DFT results

When In6IBr5 (C2/m) is calculated with r2SCAN+rVV10, the electron effective mass mn* (density of states) is 0.29 m_0, the conduction-band effective DOS at room temperature is 3.9e+18 cm^-3, the spacing of the two lowest CBs is 0.78 eV, the mh* is 0.29 m_0, the valence-band density-of-states effective mass is 0.28 m_0 and the hole effective density of states (Nv) at room temperature is 3.8e+18 cm^-3.
We ran r2SCAN+rVV10 on NaSn(C2O4)F·H2O (P-1) and found that its elastic stiffness constant C44 is 9.2 GPa, its elastic stiffness constant C55 is 18.2 GPa, its elastic stiffness constant C66 is 10.1 GPa, its elastic stiffness constant C14 is -6.2 GPa, its elastic stiffness constant C15 is -2.2 GPa and its elastic stiffness constant C16 is 0.4 GPa.
When KUO3I (P21/m) is calculated with r2SCAN, the E above hull is 0.0 meV/atom, the atomisation energy per atom is 5.42 eV atom⁻¹, the mass per unit volume is 5.45 g/cm³ and the formation energy with SOC is -2.761 eV atom⁻¹.
When Bi6NbO12 (R-3) is calculated with r2SCAN, the enthalpy of formation is -1.5 eV atom⁻¹.
When Sr2InGeSe5 (Cmc2_1) is calculated with r2SCAN+rVV10, the enthalpy of formation is -1.3 eV atom⁻¹.
We ran r2SCAN+rVV10 on (NH4)4Rh(NO3)Cl6 (R32) and found that its nearest-neighbour N–H distance is 1.03 Å, its nearest-neighbour O–N distance is 1.25 Å and its nearest-neighbour Rh–Cl distance is 2.36 Å.
We ran r2SCAN+U on NdCrTeO6 (P-31c) and found that its average on-site plus induced spin moment μs per Cr is 3 μ_B.
When KNF6 (R-3m) is calculated with r2SCAN, the valence-band hole effective mass within the ab plane is 8.4 m_0 and the c-axis hole mass mh,c is 4.6 m_0.
When Zr3Ag2Zn4 (P-3m1) is calculated with r2SCAN, the occupation n_4d per Zr atom is 3.6, the centroid of the occupied Zr 4d PDOS (EF = 0) is -2.03 eV, the occupation n_4d per Ag atom is 9.8, the centroid of the occupied Ag 4d PDOS (EF = 0) is -5.49 eV, the occupation n_3d per Zn atom is 9.9 and the centroid of the occupied Zn 3d PDOS (EF = 0) is -7.73 eV.
We ran HSE06 on KLiPu2O4 (Cmcm) and found that its calculated Eg is 2.3 eV.
When Ca2YSbO6 (Pc) is calculated with r2SCAN, the average QTAIM atomic volume of Ca is 11.6 Å3, the average QTAIM atomic volume of Y is 12.8 Å3, the average QTAIM atomic volume of Sb is 8.8 Å3 and the average QTAIM atomic volume of O is 14.3 Å3.
When RbNpVO6 (C2) is calculated with HSE06, the calculated min. direct gap is 3.61 eV.
When CsNb3SBr7 (P2_1/c) is calculated with r2SCAN+rVV10, the cesium electric field gradient (Vzz) is -5.67 ×10²¹ V/m², the Cs-site field-gradient asymmetry parameter is 0.05, the absolute value of eQV_zz/h at the cesium nucleus is 0.470 MHz, the highest NQR transition frequency for Cs is 0.101 MHz, the sulfur electric field gradient (Vzz) is 3.77 ×10²¹ V/m² and the S-site field-gradient asymmetry parameter is 0.12. Experiment gives it a quadrupole coupling of 0.25 MHz (for Cs, roughly, for ¹³³Cs, at room temperature, by magic-angle-spinning NMR, on a polycrystal).
We ran r2SCAN on YCu2Zn (Pnma) and found that its interband contribution to ε2 at 3 eV is 11 and its interband contribution to ε2 at 5 eV is 5.8.
We ran HSE06 on BiCdNpO6 (P-31c) and found that its calculated Eg is 2.0 eV.
We ran r2SCAN on NiAs-type NiSe and found that its nearest-neighbour Ni–Se distance is 2.53 Å.
We ran r2SCAN+rVV10 on rock-salt NdSe (Fm-3m) and found that its L* (CIELAB colour) is 81, its a* is 1, its b* value is 70 and its CIELAB chroma is 70.
When Sc3Zr2N4 (R-3m) is calculated with r2SCAN, the electronic DOS at the Fermi energy is 0.32 per eV per atom.
We ran r2SCAN on CuGa2O(SeO3)3 (Pmna) and found that its magnetic moment per atom is 0.0 μB per atom.
We ran r2SCAN+U on BaMn2O(PO4)2 (C2) and found that its hole effective density of states (Nv) at room temperature is 4.3e+20 cm^-3, its ΔE to next VB (same spin) is 0.28 eV and its absolute energy difference between the majority- and minority-spin VBMs is 0.87 eV.
When SrMg14NiO16 (P4/mmm) is calculated with HSE06, the maximum absolute site-projected moment within Ni spheres is 1.70 μ_B.
We ran r2SCAN+rVV10 on C9H12CuN4O4 (P-1) and found that its V/N is 9 Å3/atom.
When RbSrScF6 (Imma) is calculated with r2SCAN, the electron band mass is 2.50 m_0.
When Cs2Sc2PaTe6 (C2/m) is calculated with r2SCAN+rVV10, the electron effective mass mn* (density of states) is 1.7 m_0, the conduction-band effective DOS at room temperature is 5.5e+19 cm^-3, the energy of the next same-spin conduction band above the lowest conduction band is 0.02 eV, the absolute energy difference between the majority- and minority-spin conduction band edges is 0.08 eV, the valence-band density-of-states effective mass is 16 m_0 and the hole effective density of states (Nv) at room temperature is 1.6e+21 cm^-3.